Calculated properties

Task: estimate the MACE-MPA-0 (machine-learned potential) result for ZnPdCuSn in I-4m2.
Answer: heat of formation -0.22 eV atom⁻¹

Q: What does SOGGA11 give for Ge2SiC in P-4m2 (at 6 GPa)?
A: The theoretical VBM–CBM gap is 0.00 eV.

Q: What does DFT (r2SCAN) give for Sr2SeS5 in P1 (remark: doubtful)?
A: The static k value is 9.4.

Q: What does PET-MAD-S 1.6 (machine-learned potential) give for Hg5S2Se3 in Imm2?
A: The Voigt–Reuss–Hill shear modulus is 12.97 GPa, the Young's modulus E in the Hill approximation is 35.75 GPa, the νH is 0.379, the longitudinal wave velocity of the polycrystalline aggregate is 2.944 km/s, the vt (polycrystal) is 1.301 km/s and the Debye characteristic temperature from elastic data is 143.5 K.

Q: What does DFT (r2SCAN) give for In4P3As in P3m1 (uniaxial strain ∥ [0001]: +1.6%)?
A: The lowest zone-center optical phonon frequency (negative if imaginary) is 41.12 cm-1.

Q: What does DFT (LDA) give for K2Na2OSe in P4mm ((100) plane strained biaxially by -0.8%)?
A: The theoretical minimum direct band gap is 1.871 eV.

When CdS (F-43m) is measured, the highest zone-centre phonon is 246 cm⁻¹ (film, 4.1 nm, 100 K, in situ resonant Raman).
Q: What does DFT (r2SCAN) give for zinc-blende cadmium sulfide in F-43m ((111) plane strained biaxially by +1%) (remark: without LO-TO splitting)?
A: The highest-frequency Γ mode without LO–TO splitting is 225 cm-1.

Q: What does DFT-PBEsol give for In6AsP3Sb2 in P1 (remark: without LO-TO splitting)?
A: The highest-frequency Γ mode without LO–TO splitting is 311 cm-1.

Task: estimate the DFT (r2SCAN) result for V3Hg in Pm-3n.
Answer: magnetization M 0.66 μB per atom

Task: estimate the vdW-DF3-opt2 result for Ti3C2 in P-3m1.
Answer: V/N 11.9 A^3/atom

Task: estimate the hybrid DFT (HSE06) result for dimagnesium carbide (Mg2C) in Fm-3m ((110) plane strained biaxially by +2.25%).
Answer: theoretical minimum direct band gap 1.959 eV

Task: estimate the r2SCAN+D3(BJ)-ATM result for HfZr3O8 in C222.
Answer: heat of formation -3.73 eV atom⁻¹

Task: estimate the DFT-PBEsol result for AuCu4Pd in F-43m.
Answer: heat of formation -0.02 eV atom⁻¹

Q: What does PBEsol+DMFT give for Zr2PtNiGe2 in P-4m2?
A: The largest screened d-shell local moment in the paramagnetic phase is 0.000 μ_B and the largest unscreened (instantaneous) d-shell local moment is 1.021 μ_B.

Q: What does DFT-PBEsol give for ZrTi4C5 in I4/m?
A: The N(E) within ~0.2 eV of EF is 0.149 states/eV per atom, the Voigt–Reuss–Hill shear modulus is 178.2 GPa, the Young's modulus E in the Hill approximation is 434.2 GPa, the elastic stiffness coefficient c11 is 516.8 GPa, the elastic stiffness coefficient c12 is 135.6 GPa and the elastic stiffness coefficient c13 is 120.2 GPa.

Q: What does DFT (r2SCAN) give for VW2MoSi8 in P4/mmm?
A: The N(E) within ~0.4 eV of EF is 0.215 states/eV per atom.

Q: What does hybrid DFT (HSE06) give for Ir4P4Te3S in R3 (+3% biaxial strain in the (0001) plane, other dimensions held)?
A: The theoretical VBM–CBM gap is 1.58 eV.

Q: What does DFT-PBEsol give for ZrAuAl2 in P4/mmm?
A: The electrical resistivity at 300 K is 15.3 μΩ·cm.

Q: What does PET-OMat-S (machine-learned potential) give for BaSr2CaS4 in P2/m?
A: The Debye characteristic temperature from elastic data is 318.3 K.

In the lab, BaAg2SnS4 (I222) shows a = 6.885, b = 7.122, c = 8.136 Å (single crystal, single-crystal X-ray diffraction, on the paper's own axes). In the lab, unstrained BaAg2SnS4 (orthorhombic, I222) shows a density of 4.99 g/cm³ (single crystal, X-ray density).
Task: estimate the hybrid DFT (HSE06) result for BaAg2SnS4 in I222 (uniaxial strain ∥ [010]: -3.6%).
Answer: cell length a 6.927 Å, length of lattice vector b 7.007 Å, cell length c 8.348 Å, ρ_calc 4.918 g/cc, mean nearest-neighbor separation 2.532 Å and shortest Sn–X distance (X in the first shell) 2.393 Å

Experiment gives unstrained MgGa2Se4 (defect chalcopyrite-like, tetragonal, I-4) a band gap of 2.96 eV (powder, 300 K, UV-Vis-NIR diffuse reflectance).
Q: What does TASK give for MgGa2Se4 in Fd-3m (on the lattice of MgSc2Se4)?
A: The theoretical VBM–CBM gap is 1.66 eV.

Task: estimate the DFT-PBEsol result for Au3Ag in Pmm2.
Answer: N(E) within ~0.4 eV of EF 0.279 states/eV per atom

Task: estimate the DFT (LDA) result for Ga4NAs2Sb in I-42m (at 0.5 GPa).
Answer: theoretical VBM–CBM gap 0.38 eV

Q: What does DD-r2SCANH give for Ba2Ta2O7 in Imma (+1.2% shear strain between [001] and [010])?
A: The theoretical VBM–CBM gap is 5.24 eV.